Task: estimate the r²SCAN result for CaPbTc2O6 [Pmn2_1].
Answer: net magnetization 0.00 μB/atom

Q: What does r²SCAN give for Ni2FeSe2 [Ibam]?
A: The calculated E_g is 0.00 eV.

Task: estimate the r²SCAN result for CoFe2V3O8 [R-3m].
Answer: mean atomic volume 10.4 Å³ per atom

Task: estimate the rev-vdW-DF2 result for KTl2OsO6 [C2/m].
Answer: mean atomic volume 18.7 Å³ per atom

Q: What does GGA-PBE give for PrCo4B3 [P4/nbm] (remark: 4f moments left out)?
A: The net magnetization is 0.00 μB/atom.

Experimentally, CrB2 (P6/mmm) has a bulk modulus of 230 GPa (powder, high-pressure X-ray diffraction).
Task: estimate the r²SCAN result for CrB2 [R-3m] (non-spin-polarized).
Answer: bulk elastic modulus 298 GPa

Q: What does PBE0 give for Li3Ni2RuO6 [C2]?
A: The mean atomic volume is 8.8 Å³ per atom.

Task: estimate the r²SCAN result for ThFe3Co2 [P6/mmm].
Answer: mean atomic volume 15.0 Å³ per atom

When FeO(OH) (Pnma) is measured, the formation enthalpy is -134.27 kcal/mol, or -1.4556 eV/atom (goethite (α), 298 K).
Q: What does GGA-PBE give for α-FeO(OH)?
A: The enthalpy of formation is -1.16 eV atom⁻¹.

Task: estimate the r²SCAN result for Mg3Ag [P6_3/mmc].
Answer: enthalpy of formation -0.10 eV atom⁻¹

Task: estimate the r²SCAN+rVV10 result for Cs2HgTe [Fm-3m].
Answer: density 5.68 g cm⁻³, formation energy ΔE_cp relative to the most competing phases 12 meV per atom and cohesion energy 2.14 eV atom⁻¹

Q: What does r²SCAN give for RbPt2S3 [R-3m]?
A: The density is 6.47 g cm⁻³, the formation energy ΔE_cp relative to the most competing phases is -66 meV per atom and the cohesion energy is 4.32 eV atom⁻¹.

Task: estimate the r²SCAN+U result for Cs3NiO2(O2)2 [C2/c].
Answer: enthalpy of formation -1.09 eV atom⁻¹

Q: What does r²SCAN+U give for Mn5TeO8 [R-3m]?
A: The enthalpy of formation is -1.81 eV atom⁻¹.

Q: What does PBEsol, harmonic give for SmRh6InB2 [Fm-3m]?
A: The PBEsol frequency of the lowest zone-center optical mode (imaginary given as negative) is 61 1/cm, the PBEsol wavenumber of the highest mode at q = 0 with no LO-TO correction is 670 1/cm, the PBEsol-calculated frequency of the lowest-lying cell-doubling phonon (negative for an unstable mode) is 65 1/cm, the GGA-PBEsol frequency of the leading phonon instability (negative, 0 if absent) is 0 1/cm, the ω_max (PBEsol phonons) is 670 1/cm and the average phonon frequency (PBEsol) is 228 1/cm.

Q: What does r²SCAN give for Sr12Pd7 [P-6]?
A: The enthalpy of formation is -0.42 eV atom⁻¹.

Q: What does r²SCAN give for Ba2ZrTiN4 [P4/nmm]?
A: The calculated direct band gap is 0.92 eV.

Task: estimate the r²SCAN+U result for Sr3Mn3W2O12 [P1].
Answer: calculated direct band gap 2.20 eV

Q: What does HSE give for Ba2Sr(O2)3 [P-62m]?
A: The calculated direct band gap is 4.57 eV.

Q: What does r²SCAN+rVV10 give for CaNi2AlO6 [Ama2]?
A: The enthalpy of formation is -2.11 eV atom⁻¹.

Task: estimate the GGA-PBE result for TmNi3BeB [P6/mmm].
Answer: mean atomic volume 11.7 Å³ per atom

Experimentally, K5AuAs2 (P63/mmc) has a volume of 34.15 Å³/atom (diffraction).
Q: What does GGA-PBE give for K5AuAs2 [P6_3/mmc]?
A: The mean atomic volume is 35.5 Å³ per atom.

Task: estimate the r²SCAN+rVV10 result for Ca4SbAsO [P4/nmm].
Answer: density 3.71 g cm⁻³, formation energy ΔE_cp relative to the most competing phases 2 meV per atom and cohesion energy 4.44 eV atom⁻¹

Task: estimate the r²SCAN+rVV10 result for Co2TeSe [Pmmn].
Answer: enthalpy of formation -0.13 eV atom⁻¹

Q: What does vdW-DF-cx give for ZnPdO3 [R3c]?
A: The density is 6.99 g cm⁻³ and the formation energy ΔE_cp relative to the most competing phases is 50 meV per atom.

Q: What does r²SCAN+U give for Ni2B6O11 [C2]?
A: The bulk elastic modulus is 205 GPa.

Task: estimate the r²SCAN+U result for Ac2CoTiO6 [C2/m].
Answer: largest local moment 2.60 Bohr magnetons, J_s 0.00 T and energy advantage of parallel spin alignment over the best alternative arrangement -5 meV per magnetic atom

Q: What does r²SCAN give for LuCo2InO6 [Pmn2_1] (non-spin-polarized)?
A: The calculated direct band gap is 1.14 eV.

Q: What does r²SCAN give for Ba2Sr2Fe3O8 [I4/mmm]?
A: The largest local moment is 3.61 Bohr magnetons, the J_s is 0.00 T and the energy advantage of parallel spin alignment over the best alternative arrangement is -184 meV per magnetic atom.

Task: estimate the r²SCAN+rVV10 result for Ag3BiS3 [P2/c].
Answer: net magnetization 0.00 μB/atom

Q: What does HSEsol give for CsCa4P3 [P4/mmm]?
A: The enthalpy of formation is -0.97 eV atom⁻¹.

Q: What does GGA-PBE give for ScFe [Pm-3m]?
A: The mean atomic volume is 15.5 Å³ per atom.